DFT results

[HISS+SOC] Au1 In1 Sn2 (No. 99) (remark: doubtful: it relaxed to a cell whose proportions differ from the given one's by over 8%): atomic volume = 23.7 Å³/atom
[HSE] Bi1 Cd1 In1 Mg1 (No. 47), uniaxially strained by -1.6% along [001]: calculated band gap = 0.00 eV
[MACE-MPA-0 (machine-learned potential)] orthorhombic tridymite (silica) (No. 20), under an applied pressure of 4.5 GPa: atomic volume = 13.4 Å³/atom; vs experiment: SiO2 (C2221) at ambient pressure: volume = 15.08 Å³/atom (diffraction)
[SCAN+rVV10] RuN2 (ruthenium dinitride) (No. 58): atomic volume = 8.9 Å³/atom
[PET-OMat-S (machine-learned potential)] chalcopyrite-type CuPN2: atomic volume = 9.8 Å³/atom
[r²SCAN+SOC] Mo1 Nb5 (No. 65), uniaxially strained by -2.4% along [010]: atomic volume = 17.5 Å³/atom
[r²SCAN] Bi1 Sc1 Se3 (No. 11): atomic volume = 28.3 Å³/atom
[rVV10] Pt2 S4 Se2 Sn1 (No. 156), uniaxially strained by +3% along [1-100]: atomic volume = 21.6 Å³/atom